[PBEsol] Cs₂InF₅ (cesium indium fluoride) [P4/mmm, No. 123], (001) in-plane biaxial strain of -1.5%: volume = 22.5 Å³ per atom
[SCAN] L12 YPd₃ [Pm3̄m, No. 221]: volume = 17.0 Å³ per atom [measured: volume 16.74 Å³/atom (diffraction)]
[PBEsol+DMFT] Ir-Co-Al compound Ir₅CoAl₄ [P4/mmm, No. 123], under 10 GPa pressure: largest lasting moment of a d shell in the paramagnet = 1.727 μB, largest instantaneous moment of a d shell = 1.961 μB
[optB86b-vdW] Lu₂SiSe [R3̄m, No. 166] (remark: doubtful: it includes the strain energy of another functional's geometry): energy of formation = -1.24 eV per atom